Computed values

We ran vdW-DF-cx on Al3B5N8 [Pmm2] (at 3 GPa) and found that its volume per atom is 9.3 Å³ per atom.
We ran DFT-PBE on tetragonal Cs<sub>2</sub>BrI [P4/mmm] and found that its volume per atom is 46.4 Å³ per atom.
When tetragonal ZnPb<sub>3</sub>O<sub>4</sub> [P4mm] is calculated with MACE-MPA-0+D3(BJ) (machine-learned potential), the E<sub>f</sub> is -1.23 eV atom⁻¹.
We ran MACE-MPA-0+D3(BJ) (machine-learned potential) on hexagonal WMoS<sub>2</sub>Te<sub>2</sub> [P-6m2] (6 GPa) and found that its lowest ω<sub>opt</sub>(Γ) (< 0 if imaginary) is 32.53 cm-1.
We ran DFT-PBEsol on InAlO3 [R3m] and found that its G<sub>VRH</sub> is 88.61 GPa, its Hill-averaged Young's modulus is 231.2 GPa, its single-crystal elastic constant C11 is 303.2 GPa, its single-crystal elastic constant C12 is 156.5 GPa and its single-crystal elastic constant C13 is 132.1 GPa.
We ran GLLB-SC on Rb2S3 [Cmc21] and found that its calculated E<sub>g</sub> (direct) is 2.925 eV.
We ran PW91 on trigonal PbSi<sub>5</sub> [P3m1] and found that its density of states within about 0.2 eV of the Fermi energy is 0.141 states/eV per atom.
We ran DFT-r2SCAN on SbVSe4 [P-6m2] and found that its calculated E<sub>gap</sub> is 0.00 eV.
We ran DFT-r2SCAN on tetragonal InLiO [P4<sub>2</sub>22] (8 GPa) and found that its density of states within about 0.4 eV of the Fermi energy is 0.300 states/eV per atom.
In experiments on unstrained LiBr (rock salt, Fm-3m), the band gap is 7.6 eV (mostly low-temperature values). When cubic lithium bromide [Fm-3m] (constrained to the LiCl lattice) is calculated with DFT-PBE, the calculated E<sub>gap</sub> is 5.70 eV.
When rhombohedral BiRuO<sub>3</sub> [R3c] (-0.8% (0001) biaxial strain) is calculated with DFT-PBE, the lattice parameter a is 5.750 Å, the length of lattice vector c is 12.89 Å, the ρ<sub>calc</sub> is 9.667 g/cm^3, the mean distance to the closest neighbouring atom is 2.123 Å, the distance from oxygen to the closest atom in its first coordination shell is 2.061 Å and the longest O bond length in the first coordination shell is 2.070 Å.
When monoclinic ZrNbSi<sub>2</sub> [Pm] is calculated with DFT-PBEsol, the calculated E<sub>gap</sub> is 0.00 eV.
As measured, unstrained Ga2O3 (α (corundum), R-3c) has a smallest direct gap of 5.3 eV. When alpha-Ga2O3 [R-3c] (-2% uniaxial strain along [0001]) is calculated with HSE06@PBE, the calculated E<sub>g</sub> (direct) is 4.624 eV.
When SnS (Pnma) is measured, the bulk modulus is 38.68 GPa (polycrystal, 97% dense, ultrasonic speeds). We ran DFT-r2SCAN on rock-salt tin(II) sulfide and found that its K<sub>0</sub> is 59 GPa.
When BAl2PAs2 [Imm2] is calculated with PET-OMAD-S (machine-learned potential) (remark: without LO-TO splitting), the highest phonon wavenumber at q = 0 (without LO–TO splitting) is 611 cm-1.
In the lab, unstrained Si (cubic, Fd-3m) shows a density of 2.33 g/cm³ (298 K). In the lab, unstrained Si (δ, hP4, P63/mmc) shows a = 3.8, c = 6.28 Å (metastable, decompressed from β-Si). We ran DFT-r2SCAN on hexagonal diamond elemental silicon (uniaxial strain ε = +2.4% along [0001]) and found that its lattice parameter a is 3.817 Å, its length of lattice vector c is 6.488 Å, its ρ<sub>calc</sub> is 2.278 g/cm^3, its mean distance to the closest neighbouring atom is 2.357 Å, its distance from silicon to the closest atom in its first coordination shell is 2.357 Å and its longest Si bond length in the first coordination shell is 2.408 Å.